Relaxed structures from a DFT study of Fe on Ti's site in PbTiO3 (P4mm)

They can include metastable forms and reference structures, such as a clean host or a free molecule. Learned potentials proposed many of the starting structures, and made any amorphous part.

A periodic cell (FeO36Pb12Ti11, charge -4, net moment 4 μB), relaxed in DD-RSH-CAM:
60
Lattice="7.6846 -3.8423 4.4826 3.8423 7.6846 -4.4826 -3.8423 7.6846 4.4826" pbc="T T T"
Pb 3.857 7.705 -4.257
O 3.902 5.743 -2.847
Ti 5.774 5.754 -2.357
O 1.947 1.937 -0.714
O 5.767 5.779 -0.64
O 1.936 9.587 -0.637
O 1.906 5.777 -0.51
Pb 7.746 3.801 0.137
Pb 0.044 7.64 0.109
Pb -0.048 11.61 0.123
Pb 0.066 3.792 0.195
Pb 3.769 3.818 0.193
Pb 3.89 7.715 0.158
Pb 7.617 7.737 0.17
Pb 3.901 11.472 0.159
O 1.936 -0.088 1.643
O -0.088 1.929 1.647
O 3.931 1.926 1.635
O 7.617 1.913 1.607
O 9.578 3.903 1.638
O -0.002 9.595 1.617
O 5.762 -0.002 1.657
O 5.775 3.848 1.672
O 1.916 3.923 1.651
O -0.004 5.776 1.653
O 3.852 5.761 1.694
O 7.678 5.763 1.671
O 5.764 7.579 1.68
O 1.893 7.69 1.652
O 3.737 9.594 1.664
O 1.916 11.521 1.65
Ti 5.759 1.922 2.125
Ti 5.775 5.735 2.146
Ti 1.929 5.769 2.099
Ti 9.6 5.774 2.126
Ti 1.891 9.619 2.104
Ti 5.756 9.604 2.097
Ti 9.601 1.914 2.181
Fe 1.92 1.914 2.361
O 5.754 -1.898 3.839
O 5.769 1.927 3.844
O 1.916 5.748 3.813
O -1.891 5.759 3.84
O 1.909 9.612 3.816
O 5.779 5.744 3.861
O 5.728 9.574 3.929
O 1.941 1.925 4.292
Pb 3.758 3.769 4.638
Pb 3.883 7.743 4.601
Pb -0.063 7.734 4.68
O 5.792 3.838 6.129
O 3.842 5.763 6.144
O 5.765 7.616 6.08
O 5.765 0.013 6.162
O 3.941 1.931 6.167
O 1.918 3.942 6.155
O 0.011 5.759 6.152
Ti 5.761 5.749 6.539
Ti 5.783 1.923 6.612
Ti 1.925 5.792 6.613

A periodic cell (FeO36Pb12Ti11, charge +4, net moment 4 μB), relaxed in HSE06 with forces of up to 0.17 eV/Å left:
60
Lattice="7.6846 -3.8423 4.4826 3.8423 7.6846 -4.4826 -3.8423 7.6846 4.4826" pbc="T T T"
Pb 3.871 7.743 -4.296
O 3.848 5.705 -3.059
Ti 5.636 5.699 -2.441
O 2.35 2.326 -0.781
O 5.29 5.298 -0.75
O 2.246 5.503 -0.798
O 1.996 9.533 -0.601
Pb 0.076 3.804 0.139
Pb -0.049 7.6 0.059
Pb 3.796 7.598 0.108
Pb 3.852 3.801 0.194
Pb 7.639 3.851 0.164
Pb 7.688 7.703 0.284
Pb 4.017 11.509 0.346
O -0.021 9.566 1.396
O 1.934 11.495 1.397
O 3.848 1.957 1.547
O 2.041 3.889 1.466
O 3.835 5.719 1.549
O 5.634 3.813 1.577
O 0.062 2 1.735
O 9.677 3.821 1.697
O 0.041 5.72 1.704
O 1.973 7.66 1.726
O 3.856 9.676 1.689
O 1.949 -0.062 1.823
O 5.698 0.008 1.789
O 7.626 1.945 1.78
O 7.588 5.681 1.837
O 5.702 7.637 1.899
Ti 9.622 1.869 1.986
Ti 1.831 9.625 1.994
Ti 5.715 1.928 2.219
Fe 1.992 2.001 2.222
Ti -1.854 5.721 2.189
Ti 1.955 5.741 2.167
Ti 5.68 5.678 2.223
Ti 9.659 5.728 2.171
Ti 5.715 9.534 2.283
O 1.535 9.943 3.678
O 5.51 2.092 3.932
O 5.342 5.357 3.923
O 2.096 5.505 3.888
O -1.83 5.74 3.902
O 5.7 -1.868 4.007
O 2.285 2.523 4.017
O 5.657 9.628 3.99
Pb 7.782 7.704 4.342
Pb 3.746 7.642 4.621
Pb -0.063 7.7 4.685
Pb 3.789 3.826 4.973
O 5.715 7.647 5.912
O 5.699 3.829 6.149
O 5.682 -0.004 6.219
O 0.001 5.647 6.207
O 3.817 5.719 6.203
O 3.817 1.943 6.279
O 1.973 3.869 6.313
Ti 5.863 5.871 6.491
Ti 1.878 5.823 6.777

A periodic cell (FeO36Pb12Ti11, charge +2, net moment 4 μB), relaxed in HSE06 with forces of up to 0.16 eV/Å left:
60
Lattice="7.6846 -3.8423 4.4826 3.8423 7.6846 -4.4826 -3.8423 7.6846 4.4826" pbc="T T T"
Pb 3.846 7.687 -4.351
O 3.871 5.713 -3.011
Ti 5.677 5.702 -2.364
O 2.327 2.3 -0.743
O 2.283 5.446 -0.74
O 5.376 5.372 -0.668
O 2.042 9.61 -0.664
Pb 0.08 3.82 0.087
Pb 7.671 3.83 0.15
Pb 0.001 7.678 0.117
Pb 3.826 7.694 0.153
Pb 7.735 7.711 0.21
Pb 3.95 11.474 0.284
Pb 3.829 3.814 0.361
O 0.028 9.627 1.458
O 1.934 11.509 1.478
O 0.008 1.946 1.578
O 1.995 3.878 1.577
O 0.043 5.724 1.63
O 5.701 0.011 1.722
O 7.677 1.907 1.738
O 3.831 1.98 1.693
O 5.686 3.827 1.665
O 9.667 3.801 1.687
O 3.83 5.702 1.66
O 7.658 5.723 1.695
O 5.727 7.671 1.722
O 1.914 -0.061 1.811
O 1.919 7.697 1.756
O 3.795 9.654 1.819
Ti 9.686 1.848 2.04
Ti 9.669 5.748 2.102
Ti 1.837 9.675 2.113
Fe 1.87 1.919 2.226
Ti 5.774 1.894 2.209
Ti 1.885 5.788 2.19
Ti 5.771 5.774 2.173
Ti 5.745 9.611 2.181
O -1.813 5.722 3.834
O 1.518 9.982 3.809
O 5.74 -1.918 3.917
O 5.732 1.926 3.925
O 1.853 5.679 3.908
O 5.742 5.726 3.888
O 5.764 9.627 3.895
O 1.663 2.17 4.049
Pb 7.753 7.693 4.377
Pb 3.817 7.661 4.646
Pb 3.825 3.845 4.669
Pb -0.074 7.7 4.694
O 5.776 7.686 5.942
O 5.736 -0.005 6.13
O 3.845 1.91 6.196
O 5.83 3.874 6.198
O -0.024 5.671 6.213
O 3.868 5.814 6.231
O 1.935 3.861 6.253
Ti 5.855 5.844 6.527
Ti 5.808 1.928 6.603
Ti 1.922 5.775 6.687

A periodic cell (FeO36Pb12Ti11, net moment 6 μB), relaxed in HSE06 with forces of up to 0.14 eV/Å left:
60
Lattice="7.6846 -3.8423 4.4826 3.8423 7.6846 -4.4826 -3.8423 7.6846 4.4826" pbc="T T T"
Pb 3.872 7.709 -4.143
O 3.835 5.767 -2.839
Ti 5.788 5.724 -2.332
O 1.847 1.838 -0.671
O 1.918 5.756 -0.64
O 5.753 5.751 -0.614
O 1.929 9.602 -0.629
Pb 7.693 3.837 0.113
Pb 0.008 7.68 0.118
Pb 3.882 7.722 0.13
Pb 7.665 7.723 0.122
Pb -0.011 11.532 0.106
Pb 3.874 11.477 0.115
Pb 0.026 3.823 0.156
Pb 3.8 3.822 0.186
O 9.627 3.835 1.645
O 1.882 -0.033 1.668
O 5.789 -0.006 1.687
O -0.033 1.904 1.657
O 3.863 1.906 1.695
O 7.695 1.927 1.65
O 5.761 3.837 1.671
O 1.908 3.881 1.688
O 7.69 5.742 1.656
O -0.012 5.783 1.686
O 3.847 5.767 1.685
O 1.92 7.694 1.67
O 5.78 7.678 1.688
O -0.013 9.596 1.662
O 3.834 9.617 1.698
O 1.902 11.524 1.671
Ti 5.762 1.918 2.139
Ti 9.586 1.892 2.129
Ti 1.917 5.774 2.148
Ti 5.763 5.753 2.132
Ti 9.583 5.793 2.135
Ti 1.901 9.601 2.142
Ti 5.782 9.622 2.083
Fe 1.934 1.938 2.231
O -1.992 5.854 3.85
O 5.842 9.675 3.812
O 5.851 -1.99 3.854
O 5.772 1.919 3.859
O 1.927 5.782 3.869
O 5.783 5.761 3.851
O 1.912 9.597 3.86
O 1.893 1.925 4.054
Pb 3.802 3.804 4.55
Pb 3.823 7.676 4.594
Pb -0.037 7.7 4.652
O 3.856 1.928 6.109
O 5.751 3.841 6.098
O 1.916 3.862 6.12
O 3.84 5.761 6.09
O 5.762 7.681 6.143
O 5.753 0.009 6.18
O 0.002 5.766 6.197
Ti 5.759 1.951 6.609
Ti 5.741 5.733 6.571
Ti 1.949 5.756 6.613

A periodic cell (FeO36Pb12Ti11, charge +4, net moment 4 μB), relaxed in DD-RSH-CAM with forces of up to 0.16 eV/Å left:
60
Lattice="7.6846 -3.8423 4.4826 3.8423 7.6846 -4.4826 -3.8423 7.6846 4.4826" pbc="T T T"
O 3.872 5.785 -3.03
Ti 5.636 5.522 -2.4
O 2.398 2.336 -0.806
O 2.247 5.513 -0.79
O 5.236 5.161 -0.711
O 1.979 9.528 -0.616
Pb 11.39 3.9 0.092
Pb 3.803 7.585 0.142
Pb 3.921 11.523 0.128
Pb 0.042 3.783 0.158
Pb 3.842 3.793 0.244
Pb 7.622 3.822 0.192
Pb 7.703 7.747 0.271
O -0.019 9.54 1.41
O 3.844 1.936 1.525
O 2.041 3.909 1.493
O 1.859 11.461 1.468
O 5.635 3.798 1.627
O 3.845 5.734 1.591
O 5.707 -0.005 1.705
O 0.084 1.946 1.742
O 9.658 3.827 1.667
O 0.028 5.723 1.71
O 1.947 7.65 1.67
O 3.823 9.63 1.736
O 7.647 1.938 1.788
O 7.624 5.687 1.806
O 5.731 7.662 1.855
Ti 9.635 1.869 2.008
Ti 1.871 9.588 2.004
O 1.941 -0.032 2.087
Ti 5.749 1.9 2.205
Ti -1.851 5.714 2.198
Ti 5.709 5.707 2.219
Ti 9.634 5.718 2.17
Ti 1.94 5.772 2.157
Fe 2.014 2.101 2.26
Ti 5.66 9.568 2.256
O 1.562 9.785 3.701
O 5.739 -1.874 3.947
O 5.592 1.974 3.908
O 5.519 5.518 3.918
O -1.84 5.736 3.895
O 2.023 5.656 3.865
O 2.454 2.533 4.035
O 5.703 9.662 3.963
Pb 7.727 7.716 4.351
Pb 7.622 3.77 4.524
Pb 3.76 7.595 4.599
Pb 0.051 7.8 4.552
Pb 3.76 3.802 5.084
O 5.751 7.666 5.933
O 5.694 3.825 6.109
O 3.82 5.7 6.123
O 5.71 -0.01 6.224
O 3.823 1.948 6.304
O 1.915 3.89 6.313
O -0.118 5.754 6.335
Ti 5.903 5.879 6.464
Ti 1.763 5.81 6.727

A periodic cell (FeO36Pb12Ti11, charge +1, net moment 3 μB), relaxed in DD-RSH-CAM with forces of up to 0.17 eV/Å left:
60
Lattice="7.6846 -3.8423 4.4826 3.8423 7.6846 -4.4826 -3.8423 7.6846 4.4826" pbc="T T T"
Pb 3.831 7.677 -4.321
O 3.835 5.754 -2.816
Ti 5.762 5.778 -2.37
O 5.791 5.789 -0.661
O 1.937 1.911 -0.589
O 1.931 5.805 -0.637
O 1.923 9.594 -0.645
Pb -0.016 3.862 0.146
Pb 3.844 3.852 0.144
Pb 7.669 3.836 0.163
Pb -0.002 7.684 0.175
Pb 3.843 7.667 0.174
Pb 7.681 7.666 0.196
Pb -0.004 11.514 0.16
Pb 3.844 11.535 0.185
O 1.931 -0.036 1.612
O -0.035 1.921 1.633
O 3.879 1.924 1.629
O 1.924 3.882 1.617
O 7.675 5.781 1.644
O 1.934 11.517 1.645
O 5.764 -0.01 1.692
O 7.68 1.916 1.668
O 9.584 3.841 1.668
O 5.774 3.854 1.673
O -0.01 5.768 1.672
O 3.854 5.774 1.657
O 1.927 7.685 1.669
O 5.761 7.685 1.706
O -0.002 9.602 1.692
O 3.848 9.598 1.681
Fe 1.926 1.928 1.973
Ti 5.753 1.927 2.143
Ti 9.602 1.925 2.142
Ti 1.921 5.744 2.13
Ti 9.615 5.756 2.129
Ti 1.932 9.599 2.137
Ti 5.758 5.76 2.155
Ti 5.76 9.605 2.172
O 1.943 5.723 3.842
O 1.956 9.606 3.843
O 5.713 -1.905 3.857
O 1.93 1.935 3.926
O 5.757 1.948 3.851
O -1.893 5.731 3.859
O 5.759 5.734 3.861
O 5.748 9.6 3.88
Pb 0.025 7.683 4.637
Pb 3.836 3.862 4.684
Pb 3.851 7.691 4.651
O 5.733 0.009 6.145
O 0.01 5.734 6.111
O 3.835 1.928 6.188
O 1.919 3.841 6.189
O 5.756 3.847 6.184
O 3.845 5.749 6.181
O 5.754 7.675 6.195
Ti 5.762 1.922 6.635
Ti 1.917 5.766 6.634
Ti 5.771 5.764 6.66
